Calculated properties

When Cu2GeSe4 (I-42m, No. 121) is calculated with r2SCAN meta-GGA, the shear modulus is 12 GPa and the Young's modulus (Y) is 32 GPa.
When NiTa2O6 (P-1) is calculated with r2SCAN+U (remark: the magnetic order is undecided), the magnetic moment is 0.22 μB/atom.
We ran r2SCAN meta-GGA on PtIr2 (P-3m1, No. 164) and found that its magnetic moment is 0.00 μB/atom.
We ran a fit to the RPA's screening (on r2SCAN's bands) on NaYPO4F (C2/m, No. 12) and found that its inverse range of the dielectric screening is 1.43 Å⁻¹.
When Ag2TiO3 (silver titanate) (C2/c, No. 15) is calculated with HSE06 hybrid DFT, the computed bandgap energy is 2.64 eV.
We ran r2SCAN meta-GGA on CuCe3Si2 (Pnma, No. 62) (remark: the magnetic order is undecided) and found that its magnetic moment is 0.27 μB/atom.
When HgEu3O (Pm-3m, No. 221) is calculated with r2SCAN+rVV10, the compression modulus is 55 GPa.
We ran RPA, on RPBE's structures on a (11-2)-oriented GaAgPd4 surface (C2/m, No. 12) and found that its ΔE_H* (RPA) is -0.26 eV, its CO adsorption energy E_ads calculated within the random-phase approximation (RPA) is -0.96 eV and its RPA relative adsorption energy Ead(H) − Ead(CO) is 0.70 eV.
When GaSiO3 (P-31m, No. 162) is calculated with r2SCAN+rVV10, the CB to CB+1 separation ΔE at the CBM k-point is 2.08 eV, the minimum energy spacing between the highest and second-highest valence bands near the band edge is 1.30 eV, the mh* along the lightest direction is 0.30 mₑ, the largest principal effective mass of holes is 1.61 mₑ, the magnitude of the exchange splitting of the valence band edge is 0.00 eV and the splitting between the top two valence bands at the VBM is 1.49 eV.
We ran r2SCAN meta-GGA on Sr2GaPbN (P21/m) and found that its density is 5.91 g/cc, its decomposition energy ΔEd (compound minus competing phases) is -2 meV per atom, its atomization energy per atom is 3.54 eV atom⁻¹ and its N(EF) is 0.09 per eV per atom.
We ran r2SCAN for the defects, against the other code's G0W0 band edges on ilmenite-type calcium tin oxide and found that its p-type limit of EF − EV(G0W0) is 2.33 eV and its n-type pinning energy below the G0W0 conduction band minimum is 0.20 eV.
We ran r2SCAN meta-GGA on Al13Fe3 (R3c, No. 161) and found that its magnetic moment is 0.00 μB/atom.
When a (100)-oriented tetragonal calcium titanium oxide surface is calculated with r2SCAN meta-GGA, the energy of adsorption Ead of H bound to an anion is 0.24 eV.
We ran r2SCAN meta-GGA on Zn3Sr2As2O2 (I4/mmm, No. 139) and found that its formation energy is -1.49 eV atom⁻¹.
When Na4HgSe3 (Cc) is calculated with r2SCAN+rVV10, the average volume per atom is 27.9 A^3/atom.
When Zn8OsGe7As12P4 (P1, No. 1) is calculated with r2SCAN meta-GGA, the compression modulus is 75 GPa.
We ran r2SCAN meta-GGA on ReTa7Ba8O16N8 (P4mm, No. 99) and found that its computed bandgap energy is 0.25 eV.
When Ca2SnO4 (Pbam) is calculated with HSE06 hybrid DFT, the computed Eg^dir is 4.62 eV. Measurements on it find a band gap of 5.05 eV.
When the (0001) surface of AgCd3 (P-6m2) is calculated with r2SCAN meta-GGA, the ΔE_H* (r2SCAN) is 0.55 eV, the ΔE_S* (r2SCAN) is -0.77 eV and the r2SCAN adsorption energy of H relative to that of S is 1.32 eV.
We ran r2SCAN+rVV10, against HSE06's band edges on As on S's site in Ag2Ga2Te3S (C2) and found that its acceptor energy level EA measured from the top of the valence band is 0.56 eV and its min(ET − EV, EC − ET) for the deepest defect level is 0.56 eV.
When brownmillerite-type dicalcium aluminate is calculated with an estimate of Ce³⁺'s light (PBEsol ΔSCF and a learned potential's force constants), the estimated Ce³⁺ Stokes shift is 0.80 eV and the est. emission FWHM per band (Ce³⁺ doublet, 300 K) is 360 meV.
When ReP4 (rhenium tetraphosphide) (P-1, No. 2) is calculated with r2SCAN meta-GGA, the density is 6.42 g/cc, the decomposition energy ΔEd (compound minus competing phases) is -64 meV per atom and the atomization energy per atom is 4.61 eV atom⁻¹. As measured, ReP4 (orthorhombic, Pbca) has a density of 6.6 g/cm³ (298 K, X-ray density).
When joegoldsteinite (manganese thiochromite) is calculated with r2SCAN meta-GGA, the magnetic moment is 0.86 μB/atom. Measurements on it find a saturation moment per atom of 0.186 μB (spinel, low temperature, canted Mn sublattice).
When Pt3Ni (R-3m, No. 166) is calculated with r2SCAN meta-GGA (remark: the magnetic order is undecided), the largest local moment is 1.12 μ_B, the magnetic polarization J is 0.34 T, the spin polarization ratio at the Fermi energy (absolute value) is 19 % and the energy by which FM order is favored over the best competing order is 2 meV per magnetic atom.